HfTiN in Cmmm, (100) surface, 7.0 Å film by PBEsol → work function Φ 3.65 eV
B2 TiZn in Pm-3m, (110) surface, 4.4 Å film by rSCAN → work function Φ 4.54 eV
ZrSi2-type HfGe2, (001) surface, 5.6 Å film by LDA → work function Φ 4.51 eV
BC31, nanosheet by r²SCAN → work function Φ 5.07 eV
Mg3Sn in P63/mmc, (0001) surface, 12.9 Å film by LDA → work function Φ 3.76 eV
Cs in Fm-3m, (110) surface, 13.4 Å film by PBE+D3(BJ) → work function Φ 2.03 eV [measured: Cs (bcc, Im-3m): work function = 2.18 eV (single crystal, (110) face)]
tetragonal BaFe2As2, (101) surface, 3.8 Å film by r2SCAN+rVV10 (remark: doubtful) → work function Φ 4.35 eV [measured: BaFe2As2 (122-type iron arsenide, I4/mmm): work function = 1.8 eV ((001) face, photoemission spectroscopy)]
Ir2Cu in I4/mcm, (101) surface, 5.3 Å film by PW91 → work function Φ 5.07 eV
Pd2BC2 in I4/mmm, (110) surface, 8.2 Å film by PBE → work function Φ 4.98 eV
TiAl in P-6m2, (11-20) surface, 7.1 Å film by PBE → work function Φ 3.38 eV
NaCl-type HfC, (001) surface, 9.3 Å film by RPBE → work function Φ 3.56 eV [measured: HfC (Fm-3m): work function = 4.63 eV]
ordered Ta0.5Nb0.5C in P-6m2, (11-20) surface, 3.7 Å film by PBEsol → work function Φ 4.14 eV
Ti2Co2NiSi4 in P3m1, (11-20) surface, 3.7 Å film by PBEsol → work function Φ 3.84 eV
L11 NiCu, (11-20) surface, 3.7 Å film by LDA → work function Φ 4.89 eV
NbWSe4 in Cm, nanosheet, 2 layers by r2SCAN+SOC → work function Φ 5.53 eV
FeNiB, (010)-cut slab, about 8 Å thick ({100} on the underlying tetragonal axes), with Pd for the outermost Fe by r²SCAN (remark: doubtful) → work function Φ 4.38 eV